Computed values

We ran SevenNet-0 (machine-learned potential) on the point defect Pb_{Y} in YGaN2 in P-4m2, tetragonal (substitution level 1/8) and found that its substitution energy is 4.1 eV.
We ran PBE on a (11-20) film of MgSiAs2 (about 10 Å thick (on the ordered crystal's own axes), with P for the outermost As) and found that its E_vac − E_CBM is 4.2 eV.
We ran MACE-MPA-0 (machine-learned potential) on Mg5ZnO6 in C2/m and found that its atomic volume is 10 Å³ per atom.
When the (010) TaNbGa6 surface in C2/m, monoclinic (3.8 Å thick layer) is calculated with PBE, the near-Fermi-level density of states (DOS, window half-width ≈ 0.2 eV) is 0.614 states/eV per atom.
When Co substituting for Fe in BaFe2Al9 in P6/mmm (1 in 4) is calculated with r2SCAN, the substitution energy is -1.0 eV.
We ran r2SCAN on TiN in P63/mmc and found that its near-Fermi-level density of states (DOS, window half-width ≈ 0.4 eV) is 0.356 states/eV per atom.
As measured, YAuPb (F-43m) has a volume of 25.39 Å³/atom (diffraction). When YAuPb in F-43m, cubic is calculated with PBEsol, the atomic volume is 25 Å³ per atom.
When Ge3Sn2SiN8 in C2 is calculated with GLLB-SC, the theoretical VBM–CBM gap is 2.3 eV.
When the point defect In_{Si} in Pt4GeSi in C2/m, monoclinic (substitution level 1/4) is calculated with PBEsol, the near-Fermi-level density of states (DOS, window half-width ≈ 0.4 eV) is 0.298 states/eV per atom.
We ran PBE on the point defect V_{S}^{×} (site 2 of 3) in HfZrS3Se in P3m1, trigonal (24-atom host supercell) and found that its net spin magnetisation per cell is 0.000 Bohr magnetons and its largest on-site spin moment is 0.000 Bohr magnetons.
Measurements on CdS (P63mc) find a band gap of 2.42 eV (wurtzite, at Γ). We ran r2SCAN on wurtzite CdS and found that its theoretical VBM–CBM gap is 1.6 eV.
When the point defect C_{i}^{×} in ZrNbN2 in Pmma, orthorhombic (32-atom host supercell) is calculated with revTPSS, the near-Fermi-level density of states (DOS, window half-width ≈ 0.4 eV) is 0.356 states/eV per atom.
When the point defect Cl_{i}^{×} in Zn2NCl in P3m1, trigonal ((0001) biaxial strain ε = +2% (indexed on the ordered crystal's axes), 36 atoms per cell) is calculated with PBE+D3(BJ), the largest displacement of a host atom is 2.284 angstrom.
We ran PET-OMat-S (machine-learned potential) on LaMn2Ir2As12 in C2/m, monoclinic and found that its G_H is 95.30 GPa and its Young's modulus E in the Hill approximation is 225.7 GPa.
In experiments on ZnTe (F-43m), the electron affinity is 3.5 eV (approximate value). We ran PBEsol on the (10-10) surface of ZnTe in P63mc (8.7 Å film) and found that its E_vac − E_CBM is 3.9 eV.
We ran r2SCAN+rVV10 on the (110) L21 MnCo2Si surface (3.9 Å thick layer) (remark: doubtful: it includes the strain energy of another functional's geometry) and found that its surface energy is 2.7 J m-2.